MgSc₂HfN₄ [P2/m, monoclinic] by PBEsol -> density of states within about 0.4 eV of the Fermi energy 0.068 states/eV per atom
ZrTiGeSi₃ [C2, monoclinic] by rev-vdW-DF2 -> density of states within about 0.4 eV of the Fermi energy 0.371 states/eV per atom
V3Zn6Al2Ga [C2/m], -2.25% biaxial strain in the (001) plane, other dimensions held by optB86b-vdW -> density of states within about 0.4 eV of the Fermi energy 0.371 states/eV per atom
Pt₄Ni [I4/m, tetragonal] by LDA -> density of states within about 0.4 eV of the Fermi energy 1.649 states/eV per atom, spin polarisation in the vicinity of the Fermi level -9.48 %, maximum atom-resolved spin moment 0.342 μB
Sr₂Ir₂ZnCd₃ [Pm, monoclinic] by PBEsol -> density of states within about 0.4 eV of the Fermi energy 0.498 states/eV per atom, Hill shear modulus 22.16 GPa, polycrystalline Young's modulus (Hill) 58.89 GPa, max. Γ phonon freq. (computed cell) 203.7 1/cm, mixing energy relative to SrIrZn₂ and SrIrCd₂ in the R3m structure -0.412 meV per atom, Poisson's ratio (Voigt–Reuss–Hill average) 0.329
CrB-type YCo by PBEsol -> density of states within about 0.4 eV of the Fermi energy 0.703 states/eV per atom, spin polarisation in the vicinity of the Fermi level 1.88 %, max. Γ phonon freq. (computed cell) 321.6 1/cm, maximum atom-resolved spin moment 0.755 μB
HfTi₅Fe₄Ni₂ [I4/mmm, tetragonal] by r²SCAN+rVV10 -> density of states within about 0.4 eV of the Fermi energy 0.836 states/eV per atom, mixing energy relative to Hf₃Fe₂Ni and Ti₃Fe₂Ni in the P4/mmm structure 22.73 meV per atom
Sn5GeSi3C3 [Cm], -1% biaxial strain in the (010) plane by LDA -> density of states within about 0.4 eV of the Fermi energy 0.092 states/eV per atom, energy difference ΔE with respect to the unstrained lattice 2.603 meV per atom, mean biaxial stress (tension positive) -2.185 GPa
La₂Al₂S [C2/m, monoclinic] by r2SCAN -> density of states within about 0.4 eV of the Fermi energy 0.382 states/eV per atom, max. Γ phonon freq. (computed cell) 413.8 1/cm
BaPdZnGa [Cm, monoclinic] by r2SCAN -> density of states within about 0.4 eV of the Fermi energy 0.568 states/eV per atom
TaNbW₂Mo₈ [P-1, triclinic], biaxial ε_∥ = +1.2%, (100) plane by r2SCAN -> density of states within about 0.4 eV of the Fermi energy 0.474 states/eV per atom, mean biaxial stress (tension positive) 4.989 GPa
Hf₂ZnN [C2/m, monoclinic] by BEEF-vdW -> density of states within about 0.4 eV of the Fermi energy 0.409 states/eV per atom
Pd₃Ag₂AuO₆ [P2/m, monoclinic] by HSE06 -> density of states within about 0.4 eV of the Fermi energy 0.240 states/eV per atom
Li [Im-3m, cubic] by LDA -> density of states within about 0.4 eV of the Fermi energy 0.480 states/eV per atom, direction-averaged Drude plasma frequency 6.883 eV, ρ_0λ averaged over transport directions 8.867 10⁻¹⁶ Ω m²; vs experiment: plasma energy = 6.4 eV (by fitting optical data)
MgHfCuZn [Imm2, orthorhombic] by HSE06 -> density of states within about 0.4 eV of the Fermi energy 0.316 states/eV per atom
MoFe₃Si₂ [P4/mmm, tetragonal] by SCAN -> density of states within about 0.4 eV of the Fermi energy 0.482 states/eV per atom
TiGe [Cmcm, orthorhombic] by WC -> density of states within about 0.4 eV of the Fermi energy 0.559 states/eV per atom
Ba2Y2Zn3Ag5 [P1] by SG4 (remark: doubtful: it relaxed to a cell whose proportions differ from the given one's by over 8%) -> density of states within about 0.4 eV of the Fermi energy 0.664 states/eV per atom, mixing energy relative to BaYZn₄ and BaYAg₄ in the Immm structure -19.93 meV per atom
Ta2NbAl9 [Fmmm] by r²SCAN-L -> density of states within about 0.4 eV of the Fermi energy 0.174 states/eV per atom
ordered Sn₀.₄Si₀.₁Ge₀.₅ [R3m, rhombohedral] by HSE06 -> density of states within about 0.4 eV of the Fermi energy 0.035 states/eV per atom, mixing energy relative to Sn₂Si₃ and Sn₂Ge₃ in the R3m structure 4.325 meV per atom
Ni3Cu [R-3m] by PBEsol (remark: doubtful: it relaxed to a cell whose proportions differ from the given one's by over 8%) -> density of states within about 0.4 eV of the Fermi energy 1.290 states/eV per atom, spin polarisation in the vicinity of the Fermi level -55.31 %, maximum atom-resolved spin moment 0.649 μB
Sc₆Bi₂SbS₃ [C2/m, monoclinic], +1.6% [010] uniaxial strain by HSE06 -> density of states within about 0.4 eV of the Fermi energy 0.382 states/eV per atom, energy difference ΔE with respect to the unstrained lattice 1.836 meV per atom, uniaxial stress (tension positive) 1.705 GPa
GaBiS₂ [P2/c, monoclinic] by r²SCAN+rVV10 -> density of states within about 0.4 eV of the Fermi energy 0.110 states/eV per atom
Cd3HgSb4As4 [R3m], +3% biaxial strain in the (0001) plane by AM05 -> density of states within about 0.4 eV of the Fermi energy 0.397 states/eV per atom, mean biaxial stress (tension positive) 2.000 GPa
TaWNb₂S₈ [P3m1, trigonal] by HSE06+D3(BJ) -> density of states within about 0.4 eV of the Fermi energy 0.433 states/eV per atom
spinel MgTi₂O₄, +2% [001] uniaxial strain by HSEsol -> density of states within about 0.4 eV of the Fermi energy 0.332 states/eV per atom, energy difference ΔE with respect to the unstrained lattice 1.832 meV per atom, uniaxial stress (tension positive) 2.872 GPa
Hf₄Ta₄Se₃S [I4mm, tetragonal] by optB88-vdW -> density of states within about 0.4 eV of the Fermi energy 0.538 states/eV per atom
Hf₂TaNbSiGe [C2/c, monoclinic] by r2SCAN -> density of states within about 0.4 eV of the Fermi energy 0.446 states/eV per atom, max. Γ phonon freq. (computed cell) 360.9 1/cm, mixing energy relative to Hf₂TaNbGe₂ and Hf₂TaNbSi₂ in the Immm structure 0.304 meV per atom
HfGe₃S₂Se₆ [Pm, monoclinic] by rVV10 -> density of states within about 0.4 eV of the Fermi energy 0.375 states/eV per atom, Hill shear modulus 11.83 GPa, polycrystalline Young's modulus (Hill) 31.18 GPa, Poisson's ratio (Voigt–Reuss–Hill average) 0.318
BaCuSn₃ [I4mm, tetragonal] by PBEsol (remark: doubtful) -> density of states within about 0.4 eV of the Fermi energy 0.265 states/eV per atom
TaPd2Al [P4/mmm] by r2SCAN -> density of states within about 0.4 eV of the Fermi energy 0.572 states/eV per atom, max. Γ phonon freq. (computed cell) 335.4 1/cm
Ca2Os2Ge2C [C2/m] by r2SCAN -> density of states within about 0.4 eV of the Fermi energy 0.332 states/eV per atom